Calculated properties

Within SCAN, intermetallic LuGa3 (Pm-3m, #221) is found to have an atomic volume of 17.7 Å3/atom. In the lab, it shows a volume of 18.11 Å³/atom (diffraction).

Within DFT-LDA, AuCu3-type YTl3 (Pm-3m) is found to have an atomic volume of 24.7 Å3/atom. In the lab, it shows a volume of 25.63 Å³/atom (diffraction).

Within DFT (PBEsol), Mn3NiN (P-4m2) (-2.4% biaxial strain in the (001) plane) is found to have an atomic volume of 10.1 Å3/atom. As measured, unstrained Mn3NiN (Pm-3m) has a volume of 11.74 Å³/atom (diffraction).

PbGe (F-43m) was studied in AM05, where its atomic volume equals 31.7 Å3/atom.

GaAl3N4 (P-43m) was studied in PET-OMat-S (machine-learned potential), where its atomic volume equals 10.9 Å3/atom.

Within PET-OMat-S (machine-learned potential), BAlAsSb (R3m) is found to have an atomic volume of 21.2 Å3/atom.

Within PET-OMAD-S (machine-learned potential), SnGe (P63/mmc) is found to have an atomic volume of 23.6 Å3/atom.

Within MACE-MPA-0 (machine-learned potential), NbTa2C3 (niobium tantalum carbide) (P-3m1, #164) is found to have an atomic volume of 11.3 Å3/atom.

Within r2SCAN meta-GGA, intermetallic AgAl (Pm, #6) (under biaxial strain of -1.5% in the (001) plane) is found to have an atomic volume of 16.2 Å3/atom. Measurements on unstrained AgAl (R-3m) find a volume of 17.18 Å³/atom (diffraction).

CrMoC2 (R-3m) (at 9 GPa) was studied in CHGNet 0.3.0 (machine-learned potential), where its atomic volume equals 9.3 Å3/atom.

SiGe (Pmma, #51) (under biaxial strain of +2.4% in the (100) plane) was studied in PET-MAD-S 1.6 (machine-learned potential), where its atomic volume equals 22.2 Å3/atom.

Within MACE-MPA-0 (machine-learned potential), Al2O3 (Pnnm) is found to have an atomic volume of 13.9 Å3/atom. Measurements on Al2O3 (R-3c) find a volume of 8.50 Å³/atom (diffraction).